| Formula | Symmetry | System | Method | V/N [A^3/atom] | experiment |
|---|---|---|---|---|---|
| HgGaSe2 | I4/mcm | at 2 GPa | DFT-r2SCAN | 23.4 | - |
| Pd4CuIn5 | P3m1, No. 156 | - | DFT-r2SCAN | 18.7 | - |
| Li2GeF6 | P321 | - | PET-MAD-S 1.6 (machine-learned potential) | 10.2 | volume = 10.48 Å³/atom (diffraction) |
| LuAgO2 | P63/mmc | - | PBEsol+U+D3 | 15.3 | - |
| Cu2Ag7 | P-31m, No. 162 | at 6 gigapascals | HSE03 | 15.7 | - |
| MgTaRu2 | Fm-3m, No. 225 | - | DFT (LDA) | 14.5 | - |
| Mo4SiGe | Pmc2_1, No. 26 | - | BEEF-vdW | 15.2 | - |
| Al5GaPAs2Sb3 | Cm, No. 8 | - | SG4 | 25.2 | - |
| CsTcBr6 | R-3m, No. 166 | - | DFT-PBEsol | 33.1 | - |
| IrPt2PdSi4 | Pm, No. 6 | -0.8% uniaxial deformation along [001] | PET-OMAD-S (machine-learned potential) | 14.5 | - |
| Pb2CdSnTe4 | R3m, No. 160 | -1.5% uniaxial deformation along [0001] | DFT-PBEsol | 31.0 | - |
| Y2PdAu3Ga4 | P-4m2, No. 115 | - | HSE12s | 19.4 | - |
| KNbO3 | Amm2 | at 5 GPa | DFT-HSE06 | 12.5 | KNbO3 (Amm2) at ambient pressure: volume = 12.94 Å³/atom (diffraction) |
| In5GaS8 | I-4, No. 82 | - | DFT-PBEsol | 22.8 | - |
| Ru2Co2Ni3 | Cmmm, No. 65 | - | DFT-r2SCAN | 11.8 | - |
| CsAsF4 | C2, No. 5 | - | DFT-PBEsol | 21.1 | CsAsF4 (P21): volume = 21.10 Å³/atom (diffraction) |
| Ti2VSi2 | P4/mbm, No. 127 | - | PET-OMAD-S (machine-learned potential) | 14.2 | - |
| In2AlPAs2 | P-3m1, No. 164 | - | BEEF-vdW | 21.7 | - |
| fluorite-type PdH2 | - | - | DFT-PBEsol | 7.1 | - |
| Al2B5N4As3 | R3m, No. 160 | - | rev-vdW-DF2 | 10.8 | - |
| SrPbZn2O2S2 | P3m1, No. 156 | - | r²SCAN+rVV10 | 19.1 | - |
| Nb2Mo3Se10 | Cm, No. 8 | at 3 gigapascals | rVV10 | 20.6 | - |
| Ti2MoGe2Si4 | C222, No. 21 | -0.75% (100) biaxial strain | DFT-r2SCAN | 14.1 | - |
| PbTe | P63/mmc | +1% uniaxial strain along [0001] | MACE-MPA-0 (machine-learned potential) | 35.9 | unstrained PbTe (Fm-3m): volume = 29.18 Å³/atom (diffraction) |
| TiRhCuSn | F-43m, No. 216 | - | HISS | 15.1 | - |
| NiAg8In5 | Amm2 | - | SOGGA | 17.7 | - |
| NiCu4Al2 | R-3m, No. 166 | +1.6% uniaxial deformation along [11-20] | DFT-PBEsol | 12.2 | - |
| Mo3AsP2 | R32, No. 155 | R32-ordered, unlike-pair fraction 42% | DFT-r2SCAN | 15.0 | - |
| Ba2ZnSeO6 | Fm-3m, No. 225 | +1.2% uniaxial deformation along [001] | BEEF-vdW | 13.3 | - |
| BaGa2Se4 | Cccm, No. 66 | +0.75% (010) biaxial strain | PET-MAD-S 1.6 (machine-learned potential) | 29.6 | - |
| Ta3Hg | Pm-3n, No. 223 | - | DFT-PBEsol | 18.0 | - |
| Nb | Fd-3m, No. 227 | - | DFT-r2SCAN | 18.7 | Nb (Im-3m): volume = 18.07 Å³/atom (diffraction) |